First-principles data

crystal & space group & system & functional & remark & result & experimental value \\
\hline
Y5RuCu4 & P4/mmm & (110) surface, 9.6 Å film & r2SCAN & - & average nearest-neighbour interatomic distance 2.818 angstrom; film thickness measured between the outermost atomic centers 7.554 angstrom; shortest interatomic distance 2.760 angstrom & - \\
HfNb2CN2 & I4mm & (110) surface, 8.9 Å film & HISS & - & computed band gap 0.00 eV & - \\
Cs$_2$KLi$_3$Se$_3$O$_{12}$ & Imm2 & - & PBEsol & - & average high-frequency dielectric constant 2.382; directionally averaged long-wavelength refractive index 1.544 & - \\
SbSe$_2$ & C2/m & two-dimensional (2D) nanosheet, layer count 4 & r2SCAN+D3(BJ) & - & E$_{vac}$ − E$_{VBM}$ 4.94 eV & - \\
Ca$_3$Mg$_4$La(110) & P4/mmm & film 5.5 angstroms in thickness & HSE06 & doubtful & near-Fermi-level density of states (DOS, window half-width ≈ 0.2 eV) 0.655 states/eV per atom & - \\
La$_4$YSn$_3$(101) & I4/mcm & film 11.1 angstroms in thickness & HISS & - & work function 3.10 eV & - \\
Au$_2$Sn$_3$(10-10) & R-3c & film 8.4 angstroms in thickness & AM05 & doubtful & near-Fermi-level density of states (DOS, window half-width ≈ 0.2 eV) 0.370 states/eV per atom & - \\
ordered Mg$_{0.5}$Zn$_{0.5}$S & Pmc2$_1$ & substitutional gallium on the zinc site, on 1 of 8 sublattice sites & PBEsol & - & net spin magnetisation per cell 0.922 Bohr magnetons; largest local magnetic moment (spin contribution) 0.254 Bohr magnetons & - \\
AgCu$_2$Zn$_3$(110) & P4/mmm & film 8.0 angstroms in thickness & WC & - & work function 4.47 eV & - \\
Ti$_2$N$_2$O(010) & Cmc2$_1$ & film 9.0 angstroms in thickness & SevenNet-l3i5 (machine-learned potential) & - & surface formation energy 1.09 J m-2 & - \\
FePtCu & Imm2 & (010) surface, 9.1 Å film & HSE06 & - & computed band gap 0.00 eV & - \\
Fr$_2$PdBr$_6$(111) & Fm-3m & film 6.2 angstroms in thickness & r2SCAN & - & E$_{vac}$ − E$_{CBM}$ 5.05 eV & - \\
Li2O & Pnma & Cr substituting for Li (3-fold site), 1 in 32 & HSE06 & - & computed largest energy gap near the Fermi level 3.253 eV; computed energy gap between occupied and unoccupied states 3.253 eV; net spin magnetisation per cell 5 Bohr magnetons; largest local magnetic moment (spin contribution) 3.775 Bohr magnetons & undoped Li2O (Fm-3m): band gap = 8.0 eV \\
Na$_2$AcYSe$_4$ & P2/m & neutral selenium-site vacancy (next to 2 Ac, 3 Na and 1 Y), simulation box of 32 atoms & PBEsol & doubtful & net spin magnetisation per cell 0.327 Bohr magnetons; largest local magnetic moment (spin contribution) 0.028 Bohr magnetons & - \\
silicon dioxide (SiO$_2$) & P2$_1$/c & substitutional boron on the silicon site (site 3 of 4), on 1 of 16 sublattice sites & MACE-MPA-0 (machine-learned potential) & - & substitutional energy 3.20 eV & - \\
In5S8 & I-4m2 & neutral S vacancy (4-fold site), 26-atom cell & r2SCAN+D3(BJ)-ATM+SOC & - & near-Fermi-level density of states (DOS, window half-width ≈ 0.4 eV) 0.082 states/eV per atom & - \\
CdHgC4N4Se4 & P1 & Bi substituting for Se, 1 in 8 & r2SCAN & - & lattice constant a 4.737 angstrom; b lattice parameter 8.906 angstrom; c-axis length 8.592 angstrom; mean distance between the dopant and the closest atom 2.285 angstrom; per-atom volume change ΔV/V$_0$ 4.068 % & - \\
MgSc$_2$Ru$_4$Al & P4/mmm & - & r2SCAN & - & lattice constant a 4.406 angstrom; c-axis length 6.249 angstrom & - \\
La$_2$Rh$_4$AgAs$_3$ & P-4m2 & neutral rhodium-site vacancy (site 1 of 3), 30-atom supercell, elemental reference states & PBEsol & doubtful: it relaxed to a cell whose proportions differ from the given one's by over 8% & ΔE$_f$ 1.41 eV & - \\
TaB & Cmcm & Cd substituting for Ta, 1 in 14 & r2SCAN & - & lattice constant a 3.306 angstrom; b lattice parameter 8.736 angstrom; c-axis length 3.150 angstrom; avg. dopant–NN distance (7 neighbors) 2.533 angstrom; per-atom volume change ΔV/V$_0$ 1.009 % & - \\
W$_2$IrPt(110) & P4/mmm & film 9.6 angstroms in thickness & HSE06 & - & computed band gap 0.00 eV & - \\
Fe2Pt5Ni3 & P4/mmm & - & PET-OMat-S (machine-learned potential) & - & arithmetic mean of the Voigt and Reuss shear moduli 84.34 GPa; Hill-averaged Young's modulus 214.7 GPa; c$_{11}$ 302.8 GPa; c$_{12}$ 59.09 GPa; c$_{13}$ 117.3 GPa; c$_{33}$ 225.6 GPa & - \\
Mg7Au & Fm-3m & Ca substituting for Mg (next to 12 Mg), 1 in 56 & r2SCAN+rVV10 & doubtful: it includes the strain energy of another functional's geometry & substitutional energy 0.68 eV & - \\
MoCrAs$_2$P$_2$ & Cm & - & LDA & doubtful: it includes the strain energy of another functional's geometry & formation energy -0.39 eV atom⁻¹ & - \\
InAl3N2P2 & P3m1 & - & PET-MAD-S 1.6 (machine-learned potential) & - & V/N 15.9 A^3/atom & - \\
RhPd$_2$In$_4$ & I4/mmm & neutral indium-site vacancy, simulation box of 28 atoms & HSE06 & - & near-Fermi-level density of states (DOS, window half-width ≈ 0.4 eV) 0.371 states/eV per atom & - \\
VMo4Si3 & I4/mcm & (101) surface, 10.7 Å film & vdW-DF3-opt2 & - & near-Fermi-level density of states (DOS, window half-width ≈ 0.2 eV) 0.843 states/eV per atom & - \\
Nb$_4$O$_5$(001) & P4$_2$/nmc & film 7.2 angstroms in thickness & BLYP & - & work function 3.51 eV & - \\
Ti$_2$Ag & I4/mmm & - & PBEsol & - & near-Fermi-level density of states (DOS, window half-width ≈ 0.4 eV) 0.801 states/eV per atom & - \\
Ti$_3$Fe$_4$Ga & P4/mmm & neutral iron-site vacancy (8-fold site), simulation box of 32 atoms & HSE06 & doubtful: a label or description may not fit the structure that was computed & near-Fermi-level density of states (DOS, window half-width ≈ 0.4 eV) 0.189 states/eV per atom & - \\
ordered Cd$_{0.5}$Hg$_{0.5}$Te & Pmn2$_1$ & - & WC & doubtful: it includes the strain energy of another functional's geometry & energy relative to the composition-weighted average of CdTe and HgTe in their P42/mnm forms 4.368 meV/atom & - \\
RhNiP & P4/nmm & substitutional copper on the nickel site, on 1 of 8 sublattice sites & r2SCAN & doubtful & near-Fermi-level density of states (DOS, window half-width ≈ 0.4 eV) 0.225 states/eV per atom & - \\